Within PBEsol+DMFT, V4MgCaO10 in Amm2, #38 is found to have a calculated energy band gap of 0.92 eV.
CaSrS2O8 in R-3, #148 (+1.6% uniaxial deformation along [0001]) was studied in r2SCAN, where its conduction-band effective mass equals 0.49 m_e.
Within PET-OMat-S (machine-learned potential), FeRb2F5 in P4/mmm, #123 (+1.5% uniaxial deformation along [001]) is found to have an average volume per atom of 20.4 Å³ per atom. Experimentally, unstrained FeRb2F5 (Pnma) has a volume of 16.48 Å³/atom (diffraction).
Al4GaN2As3 in I-4m2, #119 was studied in r2SCAN (remark: doubtful), where its hole effective mass (harmonic mean over directions) equals 0.437 m_e.